First-principles data

Na2MgCdAs2 in P-4m2 was studied in HSEsol, where its theoretical lowest direct bandgap equals 0.969 eV.
Within DFT-HSE06, Ba2ZrTiO6 in Fm-3m is found to have a theoretical VBM–CBM gap of 3.87 eV. When Ba2ZrTiO6 (alloy, Pm-3m) is measured, the band gap is 3.3 eV (diffuse reflectance).